Simulation summary

Calculations on La3RhPt2In3 in #189 with r2SCAN+SOC yield an electronic density of states near the Fermi level (within about 0.2 eV) of 0.709 states/eV per atom. With PBEsol+DMFT, we obtain for Cr substituting for Mo in MoFe2Al in Fm-3m (1 in 8) (remark: not the ground state) a largest paramagnetic-state d-shell local moment at long times of 1.933 μ_B and a highest instantaneous on-site magnetic moment of the d electrons of 2.650 μ_B. Calculations on a neutral W vacancy (V_W) (next to 2 Ge and 8 Si) in ordered W0.75Mo0.25Ge0.25Si1.75 in #44 (36-atom cell) with DFT (r2SCAN) yield an electronic density of states near the Fermi level (within about 0.4 eV) of 0.118 states/eV per atom. With DFT-PBEsol, we obtain for TaVFe4 in F-43m (remark: doubtful) an electronic density of states near the Fermi level (within about 0.4 eV) of 1.381 states/eV per atom, a spin polarization ratio near the Fermi energy of -3.41 % and a highest spin magnetic moment among all atomic sites of 0.991 μ_B. Calculations on a neutral Se vacancy (V_Se) (site 1 of 5) in ordered CdS0.375Se0.625 in #156 (48-atom cell, from the pure elements) with DFT (LDA) (remark: doubtful: it includes the strain energy of another functional's geometry) yield an E_form of 3.21 eV. Calculations on the (100) surface of Co2Ni in I4/mmm (3.7 Å film) with DFT-PBEsol yield a magnetic moment of 1.43 μB/atom. With DFT-PBEsol, we obtain for a neutral Cd-on-Hg antisite (Cd_Hg) (site 2 of 3) in ordered Cd0.5Hg0.5Se in #156 (36-atom cell, from the pure elements) an E_form of -0.73 eV. With DFT (r2SCAN), we obtain for Ta incorporated on the Hf sublattice (Ta_Hf) in HfZr2Cu in #123 (1 in 8) an electronic density of states near the Fermi level (within about 0.4 eV) of 0.853 states/eV per atom. With hybrid DFT (HSE06), we obtain for Li incorporated on the Pt sublattice (Li_Pt) in Rb2PtTe2 in #12 (1 in 7) a computed widest band gap in the vicinity of the Fermi level of 1.309 eV, a computed highest occupied to lowest unoccupied eigenvalue gap of 0.360 eV and a highest spin magnetic moment among all atomic sites of 0.095 μ_B. With DFT (r2SCAN), we obtain for LiRaFeF6(11-20) in #149 (10.6 Å film) a highest spin magnetic moment among all atomic sites of 4.163 μ_B. With DFT (r2SCAN), we obtain for Mn2Fe10Pt2CoNi in #44 an enthalpy of formation of -0.15 eV per atom. Calculations on Cu2PS4 in #121 with hybrid DFT (HSE06) yield an electronic density of states near the Fermi level (within about 0.2 eV) of 0.730 states/eV per atom. With DFT (r2SCAN), we obtain for the (11-20) surface of GaAl2BP4 in P3m1 (5.5 Å film) a VBM depth below vacuum of 5.26 eV. Calculations on AgAl(0001) in #176 (9.4 Å film) with hybrid DFT (HSE06) (remark: doubtful: it includes the strain energy of another functional's geometry) yield an E_surf of 0.73 J m⁻². With WC, we obtain for As substituting for S in Tl2HSI in P4mm (1 in 6) (remark: doubtful: the moment doesn't fit the electron count, so bands are partly filled on this k-mesh) a computed widest band gap in the vicinity of the Fermi level of 0.782 eV and a computed highest occupied to lowest unoccupied eigenvalue gap of 0.000 eV. Experiment gives undoped ZnGeP2 (I-42d) a band gap of 2.0 eV (single crystal, absorption edge and electroreflectance). With hybrid DFT (HSE06), we obtain for Co substituting for Ge in chalcopyrite ZnGeP2 in I-42d (1 in 8) (remark: doubtful) a computed widest band gap in the vicinity of the Fermi level of 0.593 eV.